Q: What does HSE06 give for Sr3BPO3 (P63/mmc, no. 194)?
A: The computed energy band gap is 2.9 eV.

Task: estimate the r²SCANh result for CdAl2GeN4 (I-42m, no. 121) (in the ZnAl2GeN4 lattice).
Answer: computed energy band gap 3.7 eV

Q: What does LDA give for ordered Sc0.25In0.25Al0.5N (R-3m, no. 166) ((0001) in-plane biaxial strain of -2.4%)?
A: The computed energy band gap is 1.2 eV.

Task: estimate the r2SCAN result for NiSn2 (I4/mcm, no. 140).
Answer: computed energy band gap 0.0 eV

Q: What does RS-DDH give for Sr2CaPbTe4 (P2/m, no. 10) (+1.5% axial strain along [001] at fixed cross-section)?
A: The computed energy band gap is 2.9 eV.

Q: What does HSEsol give for Y2ScAg (P4mm, no. 99)?
A: The computed energy band gap is 0.0 eV.

In the lab, GaS (3-layer polytype, R-3m) shows a band gap of 2.55 eV (film, room-temperature photoluminescence).
Q: What does TPSSh give for GaS (R-3m, no. 166) (uniaxial strain ε = -1% along [0001])?
A: The computed energy band gap is 2.2 eV.

Task: estimate the r2SCAN result for Cs3AuF6 (P-1, no. 2) (under 4 GPa).
Answer: computed energy band gap 1.7 eV

Task: estimate the HSEsol+SOC result for BaPtNiAs2 (I-4m2).
Answer: computed energy band gap 0.0 eV

Task: estimate the PBEsol result for K2AgAs (Cmcm, no. 63).
Answer: computed energy band gap 1.2 eV

Q: What does DSH give for KAuH2 (R-3m, no. 166)?
A: The computed energy band gap is 5.5 eV.

Task: estimate the PBEsol+DMFT result for CuAgS4O10 (P-1, no. 2).
Answer: computed energy band gap 0.0 eV

Task: estimate the HSE06 result for ZnHgSe2 (P3m1).
Answer: computed energy band gap 0.6 eV

Q: What does TPSSh give for CdAlSbTe (R3m, no. 160) (in the ZnAlSbTe lattice)?
A: The computed energy band gap is 2.1 eV.

When SrFeO3 (Pm-3m) is measured, the band gap is 0.0 eV (film, ellipsometry).
Task: estimate the LDA+U result for cubic perovskite SrFeO3 (Pm-3m) (+4.5% uniaxial strain along [001]).
Answer: computed energy band gap 0.0 eV

Q: What does SOGGA give for V3GaO6 (R3, no. 146)?
A: The computed energy band gap is 0.0 eV.

Q: What does HSE06 give for ordered W0.75Mo0.25Se0.5Te1.5 (P3m1, no. 156) (uniaxial strain ε = +1.2% along [1-100])?
A: The computed energy band gap is 0.5 eV.

When unstrained SrO (Fm-3m) is measured, the band gap is 5.7 eV.
Task: estimate the M05 result for rock-salt SrO (Fm-3m, no. 225) (uniaxial strain ε = -1.6% along [111]).
Answer: computed energy band gap 6.0 eV

Task: estimate the HSE06 result for InAl2P2Sb (Cm, no. 8) (+2.4% axial strain along [100] at fixed cross-section).
Answer: computed energy band gap 1.6 eV

Q: What does MS-B86bl give for YO (P63/mmc)?
A: The computed energy band gap is 0.0 eV.

Task: estimate the HSE06 result for stannite Ag2ZnSnS4 ((110) in-plane biaxial strain of -1%).
Answer: computed energy band gap 1.4 eV

Task: estimate the TASK result for HfZrS4 (P-3m1) (+0.75% biaxial strain in the (0001) plane).
Answer: computed energy band gap 1.7 eV

Q: What does HSE06+D3(BJ) give for InSnS3 (P-31m)?
A: The computed energy band gap is 1.0 eV.

Task: estimate the LDA result for Ca4AsSeSCl (I-4m2, no. 119) (uniaxial strain ε = +1% along [100]).
Answer: computed energy band gap 1.3 eV